BiGaTeO6 (space group P312) by DFT (PBEsol) => calculated Eg^dir 2.369 eV [expt.: band gap = 3.49 eV (298 K, UV-vis diffuse reflectance)]
In2Ga2S3Se (space group No. 8) by HSE06@PBE => calculated Eg^dir 1.740 eV